Calculated properties

GW (G₀W₀@r²SCAN) predicts that TlSe-type thallium indium diselenide has a calculated minimum direct band gap of 1.55 eV, a quasiparticle weight at the valence band maximum of 0.77, a quasiparticle weight at the conduction band minimum of 0.81, a calculated electronic band gap E$_{g}$ with SOC included of 1.33 eV and a calculated minimum direct band gap with spin-orbit coupling of 1.33 eV. Experimentally, it has a smallest direct gap of 1.36 eV (TlSe type, single crystal, forbidden direct transition fit, optical absorption) and a band gap of 1.18 eV (300 K, optical absorption edge).
r²SCAN+rVV10 predicts that C17H11CoN3O4 in Pc has a calculated minimum direct band gap of 1.69 eV.